BaAlSiH (space group P3m1, #156) by PBE (remark: without LO-TO splitting) => highest-frequency Γ mode without LO–TO splitting 1242 cm-1
delafossite YCuO2 (space group R-3m, #166), under uniaxial strain of -0.5% in the [0001] direction by PBEsol (remark: without LO-TO splitting) => highest-frequency Γ mode without LO–TO splitting 679 cm-1
YSc3InN5 (space group Cm) by PET-OMAD-S (machine-learned potential) (remark: without LO-TO splitting) => highest-frequency Γ mode without LO–TO splitting 614 cm-1
B2 caesium bromide, at 1.5 gigapascals by LDA (remark: without LO-TO splitting) => highest-frequency Γ mode without LO–TO splitting 96 cm-1; vs experimental value: CsBr (Pm-3m) at ambient pressure: highest zone-centre phonon 76.39 cm⁻¹ (measured phonon dispersion)
MnBr2 (space group P42/mnm) by vdW-DF-C09 (remark: not the ground state; without LO-TO splitting) => highest-frequency Γ mode without LO–TO splitting 203 cm-1
ordered HfS0.5Se1.5 (space group P3m1, #156) by rev-vdW-DF2 (remark: without LO-TO splitting) => highest-frequency Γ mode without LO–TO splitting 302 cm-1
HfGeO4 (space group Cmmm) by PET-MAD-S 1.6 (machine-learned potential) (remark: without LO-TO splitting) => highest-frequency Γ mode without LO–TO splitting 827 cm-1
InGaAlN3 (space group Cm, #8) by PET-OMAD-S (machine-learned potential) (remark: without LO-TO splitting) => highest-frequency Γ mode without LO–TO splitting 730 cm-1
germanium(II) selenide, isolated sheet by PET-OMAD-S (machine-learned potential) (remark: without LO-TO splitting) => highest-frequency Γ mode without LO–TO splitting 229 cm-1
hexagonal lanthanum trichloride by PBE (remark: without LO-TO splitting) => highest-frequency Γ mode without LO–TO splitting 240 cm-1; vs experimental value: highest zone-centre phonon 217 cm⁻¹ (Raman scattering)
ordered ZnS0.5Te0.5 (space group R3m, #160) by RPBE (remark: without LO-TO splitting) => highest-frequency Γ mode without LO–TO splitting 277 cm-1
ordered AlP0.5As0.5 (space group R3m, #160), under uniaxial strain of -0.75% in the [11-20] direction by SevenNet-l3i5+D3(BJ) (machine-learned potential) (remark: without LO-TO splitting) => highest-frequency Γ mode without LO–TO splitting 422 cm-1
InYAl2N4 (space group P-42m) by PBE (remark: without LO-TO splitting) => highest-frequency Γ mode without LO–TO splitting 653 cm-1
copper thiogallate (space group P4/mmm, #123), under uniaxial strain of -2.4% in the [001] direction by r2SCAN+rVV10 (remark: without LO-TO splitting) => highest-frequency Γ mode without LO–TO splitting 360 cm-1; vs experimental value: unstrained CuGaS2 (chalcopyrite, I-42d): highest zone-centre phonon 372 cm⁻¹ (Raman spectroscopy)
dipalladium silicide (space group Fm-3m, #225), (001) biaxial strain, ε = +1.5% by r2SCAN (remark: without LO-TO splitting) => highest-frequency Γ mode without LO–TO splitting 314 cm-1
YH3O3 (space group P63, #173) by PBEsol (remark: without LO-TO splitting) => highest-frequency Γ mode without LO–TO splitting 3600 cm-1
HfTe2, sheet by r2SCAN (remark: without LO-TO splitting) => highest-frequency Γ mode without LO–TO splitting 184 cm-1
rock-salt strontium monoselenide (space group Fm-3m, #225) by PBE (remark: without LO-TO splitting) => highest-frequency Γ mode without LO–TO splitting 130 cm-1; vs experimental value: zone-centre TO phonon 141 cm⁻¹
CsCa2Nb3O10 (space group P4/mmm, #123) by r2SCAN (remark: without LO-TO splitting) => highest-frequency Γ mode without LO–TO splitting 937 cm-1
CoBrCl, isolated sheet, biaxial in-plane strain ε = +1% by PBEsol (remark: without LO-TO splitting) => highest-frequency Γ mode without LO–TO splitting 243 cm-1
AlB2-type zirconium boride, under uniaxial strain of +2.4% in the [11-20] direction by PBE (remark: without LO-TO splitting) => highest-frequency Γ mode without LO–TO splitting 757 cm-1
ordered AlAs0.5Sb0.5 (space group R3m, #160) by LDA (remark: without LO-TO splitting) => highest-frequency Γ mode without LO–TO splitting 365 cm-1
ZrSnS4 (space group P2/m, #10), under uniaxial strain of +2% in the [001] direction by PET-OMAD-S+D3(BJ) (machine-learned potential) (remark: without LO-TO splitting) => highest-frequency Γ mode without LO–TO splitting 333 cm-1
CoCu2Al (space group R-3m, #166) by PET-OMat-S (machine-learned potential) (remark: without LO-TO splitting) => highest-frequency Γ mode without LO–TO splitting 319 cm-1